First-principles data

Formula  Symmetry  Functional  Bulk modulus [GPa]  experiment
AlC2Hf3 MAX phase  -  DFT-r2SCAN  165  -
Ca2La3N4  C2/m  DFT (LDA)  87  -
Ba3Ir2O9  R-3c  DFT-r2SCAN  79  -
RhTc8  I4/mmm  DFT-r2SCAN  318  -
kotulskite (palladium monotelluride)  P63/mmc  DFT-r2SCAN  105  -
Ba4Nb2O12W  R3m  DFT-r2SCAN  118  -
Lu3PtAl3Ge2  P-62m  r2SCAN+rVV10  109  -
HfSbZr  Pnma  DFT-r2SCAN  121  -
Rh2Ru  I4/mmm  r2SCAN+rVV10  309  -
Na3LiGa4Si8O24  P2  DFT-r2SCAN  128  -
Mn4O9Ta2  P-3c1  DFT-r2SCAN  160  bulk modulus 153.3 GPa (powder, high-pressure synchrotron XRD)
CdCu2Zr  Fm-3m  DFT-r2SCAN  127  -
MgN2Ta  I41/amd  DFT-r2SCAN  263  -
As2Li4Y  R-3m  DFT-PBEsol  52  -
AlCdSSb  R3m  DFT-r2SCAN  55  -
B2CrO6Sc  R-3  r2SCAN+U  194  -
Li11TiSb5  Cm  DFT-r2SCAN  32  -
CoMgO12P3Ti  R3c  r2SCAN+U  138  -
WPd12  Im-3  DFT-r2SCAN  175  -
AgCs2NbSe4  Fddd  DFT-r2SCAN  15  -
AlInN2  Pna21  DFT-r2SCAN  174  -
CaGeTe2  R-3m  r2SCAN+rVV10  47  -
TaFeB3  Cmcm  DFT-r2SCAN  269  -
AsLu2Te  R-3m  DFT-r2SCAN  77  -